DFT results

formula & space group & case & method & remark & computed direct band gap [eV] & experiment \\
\hline
PbSbS$_{2}$Br & #12 & (1 0 0) facet, 20.5 Å film & r²SCAN & - & 0.914 & - \\
Nb2O5 & Pmmn & (010) surface, 19.3 Å film & LDA & - & 1.745 & bulk Nb2O5 (orthorhombic T-phase, Pbam): band gap = 3.42 eV (powder, UV-vis spectroscopy) \\
TiZrSr$_{2}$O$_{6}$ & #87 & (1 0 0) facet, 8.4 Å film & LDA+U & - & 3.258 & - \\
SnGeSeTe & #160 & (11$\bar{2}$0) facet, 6.3 Å film & GGA-PBEsol & - & 0.588 & - \\
α-V$_{2}$O$_{5}$ & #59 & two-dimensional crystal, 2 layers & LDA & - & 2.026 & bulk V2O5 (Pmmn): smallest direct gap = 2.3 eV (powder, diffuse reflectance) \\
trigonal NbLiO$_{3}$ & - & (11$\bar{2}$0) facet, 5.1 Å film & WC & - & 3.489 & bulk NbLiO3 (R3c): smallest direct gap = 3.9 eV (single crystal, 298 K, direct transition) \\
GeSiO$_{4}$ & #5 & - & HSE06@PBE & - & 6.562 & - \\
CaH$_{4}$CdO$_{4}$ & #10 & - & revPBE+D3(BJ) & - & 2.924 & - \\
6H-PbI$_{2}$ & #156 & two-dimensional crystal, 3 layers & GLLB-SC & - & 3.864 & PbI2 (R-3m): band gap = 2.8 eV (film, 2 layers, scanning tunnelling spectroscopy) \\
cubic BN & - & - & HSE06 & - & 10.61 & BN (hexagonal (layered), P63/mmc): smallest direct gap = 6.42 eV (film, 300 K, photocurrent excitation spectroscopy) \\
γ-InSe & #160 & - & PBE0@PBE & - & 1.447 & smallest direct gap = 1.35 eV (rhombohedral) \\
Mo$_{2}$WS$_{3}$Se$_{3}$ & #8 & - & HSEsol & - & 1.931 & - \\
ZrMgN$_{2}$ & #166 & (11$\bar{2}$0) facet, 6.4 Å film & GGA-PBEsol & - & 1.934 & - \\
InBi$_{2}$SbTe$_{6}$ & #8 & two-dimensional crystal, 2 layers & PBE+D3(BJ) & - & 0.678 & - \\
HfSnS2Se2 & Pm & - & HSE06 & - & 1.155 & - \\
BiScSb$_{2}$Se$_{3}$Te$_{3}$ & #6 & two-dimensional crystal, 1 layer & r²SCAN+rVV10 & - & 1.424 & - \\
AlAs & - & (1 1 0) facet, 18.1 Å film & HSE06@PBE & - & 2.204 & bulk AlAs (zincblende, F-43m): smallest direct gap = 2.95 eV (300 K) \\
Ga4AlSb5 & Imm2 & (100) surface, 6.6 Å film & GGA-PBE & doubtful: the gap is so narrow that the bands may be crossed or inverted & 0.300 & Al0.2Ga0.8Sb (alloy, F-43m): band gap = 0.94 eV (300 K, cast ingot, p-type 8.6e17 to 2.8e18 cm-3, optical) \\
AlScYN$_{3}$ & #156 & (11$\bar{2}$0) facet, 4.8 Å film & HSE06 & - & 1.457 & - \\
HgZn3S4 & Cm & (010) surface, 7.9 Å film & HSE06@PBE & - & 2.925 & - \\
MgKAs & #186 & (11$\bar{2}$0) facet, 8.9 Å film & HSE06@PBE & - & 1.258 & - \\
AlIn$_{2}$Sb$_{2}$As & #44 & (0 1 0) facet, 13.3 Å film & r²SCAN & - & 0.877 & - \\
GeSi2C2Sn & Cm & (010) surface, 6.9 Å film & vdW-DF-C09 & - & 0.444 & - \\
wurtzite SiGe & - & (10$\bar{1}$0) facet, 13.5 Å film, hydrogen-capped & HSE06@PBE & doubtful: differences from other cells or methods may come from unequal k-meshes, smearings or other settings & 1.335 & - \\
antifluorite Mg2Sn & Fm-3m & - & r²SCAN & - & 2.073 & smallest direct gap = 1.2 eV \\
BAl2P2As & Imm2 & (100) surface, 3.7 Å film & GGA-PBE & - & 2.004 & - \\
MoWO$_{6}$ & #6 & two-dimensional crystal, 2 layers & HSE06@PBE & - & 3.317 & - \\
TiO$_{2}$(B) & #12 & (0 0 1) facet, 12.5 Å film & HSE06 & - & 4.354 & bulk TiO2 (anatase, I41/amd): smallest direct gap = 3.5 eV \\
SnCdP$_{2}$ chalcopyrite & - & - & HSE06@PBE & - & 1.050 & band gap = 1.17 eV (chalcopyrite) \\
Al$_{2}$InPAs$_{2}$ & #44 & - & HSE06 & - & 1.948 & - \\
HfGeTe$_{4}$ & #36 & - & HSE06@PBE & - & 0.678 & - \\
BiAgO$_{2}$ & #12 & (0 1 0) facet, 3.5 Å film & GGA-PBEsol & - & 2.010 & - \\